BLYP+D3(BJ) predicts that Zn3S2Se (I-4m2) (-1.5% biaxial strain in the (100) plane, other dimensions held) has an elastic strain energy of 4.706 meV per atom and an average in-plane stress (tensile positive) of -2.351 GPa.
DFT-r2SCAN predicts that HfZrGa (P63/mmc) has a ρ0λ along c of 6.795 10⁻¹⁶ Ω m².
DFT-HSE06 predicts that Ta5MoCN5 (P3m1) has a volume of 11 Å^3/atom.
HSE12 predicts that AcLaTl₂Se₂S₂ (P2/m, no. 10) (+1.5% shear strain between [010] and [100]) has a calculated minimum vertical band gap of 2.931 eV.
DFT-HSE06 predicts that ZrSnTe₄ (I4̄, no. 82) has a calculated VBM–CBM gap of 0.8 eV.
DFT-r2SCAN gives CdZn₃Hg₂S₅Se (Cm, no. 8) (+2.4% biaxial strain in the (001) plane) a volume of 24 Å^3/atom.
DFT-PBEsol gives NiAs-type PtSn an intrinsic resistivity at 300 K of 8 μΩ·cm.
GAM gives Cs2Te (Fm-3m) a volume of 64 Å^3/atom.
DFT-PBEsol predicts that Ba₂CuZnAl₂ (P6̄m2, no. 187) has an E_form of -0.1 eV per atom.
DFT (LDA) gives Y2Ru2Ga (Immm) a density of states N(E) averaged over approximately EF ± 0.2 eV of 0.808 states/eV per atom.
rev-vdW-DF2 predicts that CdHfZn₄ (P6/mmm, no. 191) has a density of states N(E) averaged over approximately EF ± 0.2 eV of 0.294 states/eV per atom.
GW (G₀W₀@HSE06) gives Pb5S2Se3 (I4/mmm) (+1.5% biaxial strain in the (001) plane) a calculated VBM–CBM gap of 0.9 eV.
DFT-r2SCAN predicts that Hf₂Pd₃Ag (P4mm, no. 99) has a density of states N(E) averaged over approximately EF ± 0.2 eV of 0.331 states/eV per atom, an intraband plasma frequency ωp (isotropic average) of 4.262 eV, an intraband plasma energy for polarisation parallel to the basal plane of 4.550 eV, a free-carrier plasma energy in the c direction of 3.619 eV, a product of resistivity and electron mean free path, averaged over directions of 17.79 10⁻¹⁶ Ω m² and a bulk resistivity × MFP, basal plane of 15.26 10⁻¹⁶ Ω m².
DFT-PBEsol gives TiPdNiSn (F-43m) an E_form of -0.5 eV per atom.
Experiment gives SrAgBi (P63/mmc) a volume of 29.10 Å³/atom (diffraction). DFT (LDA) gives SrAgBi (P63mc) a volume of 27 Å^3/atom.
TPSS gives CrB-type CaSi (-3% uniaxial strain along [100], other dimensions held) a density of states N(E) averaged over approximately EF ± 0.2 eV of 0.469 states/eV per atom, a mean Fermi speed of 3.953 10⁵ m/s, an elastic strain energy of 7.224 meV per atom and a uniaxial stress (tension positive) of -3.089 GPa.